DFT-r2SCAN run on ThMnSe3 in #63 finished: volume per atom = 24.2 A^3/atom [experiment: volume 23.95 Å³/atom (diffraction)]
DFT-r2SCAN run on TcTi3 in #225 finished: volume per atom = 16.0 A^3/atom
DFT-r2SCAN run on LiLaCdSb2 in P3m1 finished: volume per atom = 28.9 A^3/atom
DFT-r2SCAN run on RbHgScSe3 in Cmcm finished: volume per atom = 28.4 A^3/atom
DFT-r2SCAN run on diiron nitride (Fe2N) in #194 finished: volume per atom = 9.9 A^3/atom [experiment: Fe2N (P-31m): volume 9.75 Å³/atom (diffraction)]
DFT-r2SCAN run on Zr3Nb5Se in Cmcm finished: volume per atom = 19.4 A^3/atom
r2SCAN+rVV10 run on AuScSb2 in #164 finished: volume per atom = 24.0 A^3/atom
DFT-r2SCAN run on KTl2 in Fd-3m finished: volume per atom = 33.7 A^3/atom
DFT-r2SCAN run on BiLiSiO5 in #9 finished: volume per atom = 12.7 A^3/atom
DFT-r2SCAN run on Pb2GaNbO6 in Cm finished: volume per atom = 12.9 A^3/atom
r2SCAN+rVV10 run on AuCuTe in #63 finished: volume per atom = 22.1 A^3/atom
r2SCAN+rVV10 run on Li5KSe3 in #38 finished: volume per atom = 20.1 A^3/atom
r2SCAN+rVV10 run on Si2O3H3F5 in #1 finished: volume per atom = 8.0 A^3/atom
DFT-r2SCAN run on ferroelectric cesium dihydrogen phosphate finished: volume per atom = 14.7 A^3/atom [experiment: volume 14.64 Å³/atom (diffraction)]
DFT-PBEsol run on Li2Y2S3 in R-3m finished: volume per atom = 18.1 A^3/atom
DFT-PBE run on CaBaGe in #194 finished: volume per atom = 32.8 A^3/atom
DFT-PBEsol run on CsPoF5 in P4mm finished: volume per atom = 23.9 A^3/atom
r2SCAN+rVV10 run on CsIn2As2 in I4/mmm finished: volume per atom = 31.7 A^3/atom
DFT-r2SCAN run on Bi2Ba2O5 in #14 finished: volume per atom = 18.9 A^3/atom
r2SCAN+U run on chromium(II) fluoride (CrF2) in #14 finished: volume per atom = 13.1 A^3/atom [experiment: volume 12.96 Å³/atom (diffraction)]
r2SCAN+rVV10 run on V3Te4 in #12, NM calculation finished: volume per atom = 21.3 A^3/atom [experiment: V3Te4 (C2/m): volume 22.29 Å³/atom (diffraction)]
DFT-r2SCAN run on BaTeO3 in Pna21 finished: volume per atom = 18.6 A^3/atom [experiment: BaTeO3 (P21/m): volume 18.76 Å³/atom (diffraction)]
DFT-r2SCAN run on ZnPdYb in #189 finished: volume per atom = 19.2 A^3/atom
r2SCAN+rVV10 run on BaSrAs2 in P-62m finished: volume per atom = 33.1 A^3/atom
r2SCAN+rVV10 run on ZnK4As2 in #166 finished: volume per atom = 35.6 A^3/atom [experiment: volume 36.67 Å³/atom (293 K, diffraction)]
DFT-r2SCAN run on In3CuTl2Se6 in #160 finished: volume per atom = 25.6 A^3/atom
optB86b-vdW run on AlScCO in #166 finished: volume per atom = 11.6 A^3/atom [experiment: volume 11.55 Å³/atom (293 K, diffraction)]
DFT-PBEsol run on Pt2K2B in #227 finished: volume per atom = 21.4 A^3/atom
r2SCAN+rVV10 run on GaZrS3 in P-3m1 finished: volume per atom = 22.4 A^3/atom
rev-vdW-DF2 run on Sn2SeBr2 in #166 finished: volume per atom = 31.3 A^3/atom
DFT-r2SCAN run on RbAsF4 in #15 finished: volume per atom = 17.7 A^3/atom
DFT-r2SCAN run on CsRbPo2O5 in Amm2 finished: volume per atom = 20.6 A^3/atom